{"compound": "tetragonal Ni₄Al", "space_group": "P4/mmm", "method": "r2SCAN", "formation energy from the elements [eV atom⁻¹]": -0.33}
{"compound": "Zr6Cu7Zn16", "space_group": "Fm-3m", "system": "(100) surface", "method": "PBEsol", "E_vac − EF [eV]": 4.02}
{"compound": "LaMgAl4", "space_group": "P6/mmm", "system": "(11-24) surface", "method": "r2SCAN", "surface energy σ [J m⁻²]": 1.06}
{"compound": "orthorhombic YBO₃", "space_group": "Cmcm", "method": "HSE06", "calculated minimum direct band gap [eV]": 7.15, "calculated SOC-corrected band gap [eV]": 7.11}
{"compound": "orthorhombic La₂Ni₂Zn", "space_group": "Immm", "method": "r2SCAN", "V/N [Å^3/atom]": 20.3}
{"compound": "CdIn2GeAs4", "space_group": "I-42m", "system": "(110) surface", "method": "r2SCAN", "remark": "on the CdGeAs2 side of (110), N next to Ge, H to As", "ΔE‡_diss from NH₃(g) (r²SCAN) [eV]": 0.34, "ΔE‡_diss(NH₃*, r²SCAN) [eV]": 1.36, "r2SCAN transition-state energy for NH₃ dissociation [eV]": 0.343, "NH₃ dissociated-state energy with the fragments next to each other (r2SCAN meta-GGA) [eV]": -0.65}
{"compound": "Ba3Si6O12N2", "space_group": "P-3", "method": "r2SCAN", "V/N [Å^3/atom]": 13.8}
{"compound": "rhombohedral Ti₈O₁₃", "space_group": "R-3", "method": "r²SCAN+rVV10", "net magnetic moment μ [μ_B/atom]": 0.00}
{"compound": "rhombohedral Sb₈Se₃", "space_group": "R-3m", "method": "r2SCAN", "formation energy from the elements [eV atom⁻¹]": -0.11}
{"compound": "pyrochlore Y₂Ru₂O₇(110) surface", "method": "RPBE", "H adsorption energy (RPBE) [eV]": -1.29, "CH₃ adsorption energy using the revised PBE functional of Hammer, Hansen and Nørskov [eV]": 0.07, "DFT-RPBE adsorption energy of atomic hydrogen minus that of CH₃ [eV]": -1.36}
{"compound": "rhombohedral Zr₅P₂Te₄", "space_group": "R-3m", "method": "r²SCAN+rVV10", "V/N [Å^3/atom]": 23.5}
{"compound": "Ga16WTe8Se31", "space_group": "Cm", "system": "(100) surface", "method": "r2SCAN", "remark": "may be polar", "surface energy σ [J m⁻²]": 0.16}
{"compound": "monoclinic Fe₂V₄O₁₃", "space_group": "P2₁/c", "experiment": "volume = 14.63 Å³/atom (153 K, diffraction)", "method": "r²SCAN+U", "V/N [Å^3/atom]": 14.8}
{"compound": "monoclinic OsGe₂", "space_group": "C2/m", "method": "r2SCAN", "modulus of elasticity in shear [GPa]": 120, "elastic modulus (E) [GPa]": 294}
{"compound": "monoclinic La₅Pt₂O₁₂", "space_group": "C2/m", "method": "r2SCAN", "formation energy from the elements [eV atom⁻¹]": -2.72}
{"compound": "orthorhombic AgCd₂InS₄(010) surface", "space_group": "Pmn2₁", "method": "r2SCAN", "surface energy σ [J m⁻²]": 0.40}